Calculations on a two-dimensional structure of monoclinic Co1 Mn1 O4 [C2/m] (1-layer) with r2SCAN yield a highest spin magnetic moment among all atomic sites of 2.678 μB. With HSE06+D3(BJ), we obtain for a two-dimensional structure of monoclinic Pt3 S2 Se6 V1 [Pm] (thickness of 2 layers) a highest spin magnetic moment among all atomic sites of 1.347 μB. With vdW-DF-cx, we obtain for MgMnVP2O8F2 [P-1] a highest spin magnetic moment among all atomic sites of 4.036 μB. Calculations on the cubic Cr1 H6 K3(110) surface [Fm$\bar{3}$m] (5.9 Å slab) with HSE06 yield a highest spin magnetic moment among all atomic sites of 2.389 μB. With vdW-DF2, we obtain for triclinic Cu1 K6 O8 Si2 [P$\bar{1}$] a highest spin magnetic moment among all atomic sites of 0.524 μB. Calculations on PbCuF4 [C2/m] with PBEsol yield a highest spin magnetic moment among all atomic sites of 0.690 μB. With r2SCAN, we obtain for CaCoF5 [C2/c] (remark: not the ground state) a highest spin magnetic moment among all atomic sites of 3.179 μB. With HSE06, we obtain for zinc blende manganese monoselenide a highest spin magnetic moment among all atomic sites of 4.561 μB. Calculations on the (001) surface of CaRuO3 [Pnma] (10.6 Å film) with HSEsol (remark: doubtful: the result may have an error that comes from the set-up or the analysis) yield a highest spin magnetic moment among all atomic sites of 1.302 μB. With mTASK, we obtain for tetragonal As2 Hf1 Mn1 O8 [I$\bar{4}$m2] (remark: not the ground state) a highest spin magnetic moment among all atomic sites of 4.716 μB. Calculations on CsFeI4 [P21/c] with PBEsol+U (remark: not the ground state) yield a highest spin magnetic moment among all atomic sites of 3.857 μB. With HSE06, we obtain for a (111) thin film of Br6 Cs2 Mn1 (ca. 12 Å thick, in the ordered crystal's own setting, outermost Cs sites occupied by K) a highest spin magnetic moment among all atomic sites of 3.480 μB. Calculations on monoclinic NiC$_4$N$_2$H$_8$O$_4$ [C2/m] with vdW-DF2 yield a highest spin magnetic moment among all atomic sites of 1.567 μB. Calculations on the perovskite samarium scandium oxide(100) surface (5.7 Å slab) with PBEsol yield a highest spin magnetic moment among all atomic sites of 4.949 μB. Calculations on the hexagonal plutonium(III) chloride(0001) surface [P6$_3$/m] (10.4 Å slab) with PBEsol yield a highest spin magnetic moment among all atomic sites of 4.814 μB. With LAK, we obtain for a neutral N vacancy in orthorhombic C2 I3 N2 Rb1 [Pmmn] (32-site supercell) (remark: doubtful: differences from other cells or methods may come from unequal k-meshes, smearings or other settings) a highest spin magnetic moment among all atomic sites of 0.465 μB. With HSE12, we obtain for the tetragonal F1 Nd1 S1(100) surface [P4/nmm] (3.9 Å slab) a highest spin magnetic moment among all atomic sites of 2.923 μB. With PBEsol, we obtain for a neutral Sr vacancy in monoclinic La1 O6 Sr2 Ta1 [P2$_1$/c] (40-site supercell) (remark: doubtful: two programs disagree under PBEsol) a highest spin magnetic moment among all atomic sites of 0.428 μB. Calculations on a neutral Sb-on-Cu antisite in Gd3Cu3Sb4 [I-43d] (40-atom cell) with HSE06 yield a highest spin magnetic moment among all atomic sites of 6.908 μB. Calculations on the (100) surface of NaLi2CrO4 [I-42m] (7.5 Å film) with HISS yield a highest spin magnetic moment among all atomic sites of 0.915 μB. With Hartree-Fock, we obtain for InMnGaF6 [P312] a highest spin magnetic moment among all atomic sites of 4.607 μB. Calculations on tetragonal europium(II) molybdate [I4$_1$/a] with mTASK yield a highest spin magnetic moment among all atomic sites of 6.599 μB. With HSE12s, we obtain for monoclinic O8 Ti1 V1 W2 [P2/m] (remark: not the ground state; doubtful: the run may have ended in a false, metastable or unconverged electronic or spin state) a highest spin magnetic moment among all atomic sites of 1.694 μB. With PBEsol+U, we obtain for rhombohedral nickel(II) stannate [R3c] a highest spin magnetic moment among all atomic sites of 1.726 μB. Calculations on the monoclinic Au8 Cu2 Mn1(110) surface [C2/m] (7.7 Å slab) with HSE06 (remark: doubtful: the result may have an error that comes from the set-up or the analysis) yield a highest spin magnetic moment among all atomic sites of 4.522 μB. With r2SCAN, we obtain for angelellite (Fe4As2O11) [P-1] (remark: not the ground state) a highest spin magnetic moment among all atomic sites of 4.044 μB. In experiments on Fe4As2O11 (P-1), the ordered moment is 3.34 μB (for Fe, neutron powder diffraction). Calculations on a neutral H interstitial in triclinic Ag1 Cr2 H4 O10 Sc1 [P$\bar{1}$] (36-site supercell) with N12-SX (remark: doubtful: differences from other cells or methods may come from unequal k-meshes, smearings or other settings) yield a highest spin magnetic moment among all atomic sites of 0.854 μB. With LDA, we obtain for BaSr2Fe2SnO9 [P-3m1] a highest spin magnetic moment among all atomic sites of 2.827 μB. With SOGGA, we obtain for the monoclinic F8 Ni1 Y2(110) surface [C2/m] (16.5 Å slab) a highest spin magnetic moment among all atomic sites of 1.692 μB. With AM05, we obtain for NiTa2O6 [P42/mnm] a highest spin magnetic moment among all atomic sites of 1.540 μB. Measurements on it find an ordered moment of 1.6 μB (for Ni, 1.5 K, neutron powder diffraction). With SCAN+rVV10, we obtain for FeAsO4 [C2] a highest spin magnetic moment among all atomic sites of 4.056 μB. Measurements on FeAsO4 (P21/c) find an ordered moment of 4.01 μB (for Fe, 4.2 K, time-of-flight neutron powder diffraction). With PBEsol, we obtain for the (110) surface of CsUAuTe3 [Cmcm] (4.2 Å film) a highest spin magnetic moment among all atomic sites of 2.131 μB.